We ran r2SCAN+rVV10 on In2Al2SbAs3 (R3m) (remark: doubtful: the gap is so narrow that the bands may be crossed or inverted) and found that its computed smallest direct gap is 0.105 eV.
We ran MACE-MPA-0 (machine-learned potential) on La3RuAl2O9 (P4/mmm) (remark: without LO-TO splitting) and found that its top optical phonon is 756 cm⁻¹.
When monoclinic PdNi3Si4 (Pm) (under biaxial strain of +3% in the (001) plane) is calculated with PET-OMat-S (machine-learned potential), the volume is 13.2 Å³ per atom.
We ran HSE06@PBE on a sheet of MoSSe and found that its computed band gap is 2.29 eV.
When tetragonal PbSn (I-4m2) is calculated with optB88-vdW (remark: without LO-TO splitting), the top optical phonon is 95 cm⁻¹.
When monoclinic TaSi5C2Ge4 (Pm) is calculated with optB88-vdW, the volume is 17.0 Å³ per atom.
When δ-TiH2 (uniaxial strain ∥ [111]: +2.4%, transverse dimensions constant) is calculated with r²SCAN (remark: without LO-TO splitting), the top optical phonon is 1320 cm⁻¹.
When monoclinic ordered In0.5Ga0.5AlO3 (Cm) is calculated with PBEsol, the volume is 10.9 Å³ per atom.
When cubic ordered K2Te0.75Se0.25 (Pm-3m) is calculated with HSE06@PBE, the computed band gap is 2.71 eV.
We ran MACE-MPA-0 (machine-learned potential) on tetragonal ordered Sr0.5Ca0.5TiO3 (I-42m) and found that its volume is 11.9 Å³ per atom.
We ran rVV10 on rhombohedral ScGeSbTe4 (R3m) (remark: doubtful) and found that its density of states within about 0.2 eV of the Fermi level is 0.048 states/eV per atom.
When β-Si3N4 (P63/m) (P63/m starting geometry) is calculated with PBE+D3(BJ), the computed smallest direct gap is 4.351 eV. In experiments on Si3N4 (Fd-3m), the band gap is 4.85 eV (powder, soft X-ray emission and absorption).